When neutral V_Ba in monoclinic barium titanate (BaTiO3) in Pm (30-atom simulation cell) is calculated with r2SCAN meta-GGA (remark: doubtful), the net spin moment of the cell is 2 μB.
We ran rev-vdW-DF2 on monoclinic NbWMoS6 in Cm (remark: doubtful: it includes the strain energy of another functional's geometry) and found that its formation energy is -1.1 eV per atom.
When the trigonal AlBN2 (11-20) surface in P3m1 (8.6 Å slab) is calculated with WC, the theoretical smallest direct gap is 2.756 eV.
When the trigonal PtCu5 (10-10) surface in P-3m1 (6.8 Å slab) is calculated with DFT (PBE), the density of states within about 0.2 eV of the Fermi level is 0.397 states/eV per atom.
We ran DFT (PBEsol) on a (010) film of TiRuO4 (about 13 Å thick ({110} on the underlying tetragonal axes), with Se for the outermost O) and found that its mean distance to the nearest neighbour is 1.940 Å, its height between the outermost atoms is 14.11 Å and its distance from a replaced site to the nearest atom of the rest of the film is 2.347 Å.
When the rock-salt strontium telluride (110) surface in Fm-3m (18.7 Å slab) is calculated with HSE06+D3(BJ), the electron affinity is 2.5 eV. When SrTe (Fm-3m) is measured, the electron affinity is 2.4 eV (temperature dependence of conductivity and thermionic emission).
When a neutral B interstitial in FeB-type HfSi in Pnma (32-atom cell, Si-rich) is calculated with RPBE (remark: doubtful: it includes the strain energy of another functional's geometry), the formation energy is 1.8 eV.
We ran r2SCAN meta-GGA on AuCu3-type YSn3 and found that its mean Fermi velocity is 7.611 10⁵ m/s.
We ran r2SCAN meta-GGA on NbWAl6 in P4/mmm and found that its density of states within about 0.4 eV of the Fermi level is 0.402 states/eV per atom.
We ran PET-OMat-S (machine-learned potential) on Ga substituting for Si (site 3 of 9) in GeSi9C2 in Pm (1 in 18) and found that its substitution energy is -0.1 eV.
When P substituting for C in C in Fd-3m (1 in 54) is calculated with r2SCAN meta-GGA (remark: doubtful: it includes the strain energy of another functional's geometry), the substitution energy is 6.6 eV.
We ran SevenNet-0 (machine-learned potential) on the B20 manganese monosilicide (001) surface (8.9 Å slab) and found that its surface energy is 1.8 J/m².
When the (110) surface of zinc-blende CdTe in F-43m (7.0 Å film) is calculated with DFT (PBE), the theoretical smallest direct gap is 1.454 eV. Measurements on bulk CdTe (F-43m) find a band gap of 1.5 eV (bulk).
When the trigonal InSc2N3 (10-10) surface in P-3m1 (5.6 Å slab) is calculated with DFT-LDA, the work function is 3.0 eV.
We ran r2SCAN meta-GGA on Sb_Te in rhombohedral germanium telluride (substitution level 1/16) (remark: doubtful: it includes the strain energy of another functional's geometry) and found that its substitution energy is 0.7 eV.
When cubic Mg3ZnS4 in P-43m is calculated with HSE06 hybrid DFT (remark: doubtful: it includes the strain energy of another functional's geometry), the energy of mixing from ZnS and MgS in the F-43m structure is 7.962 meV/atom.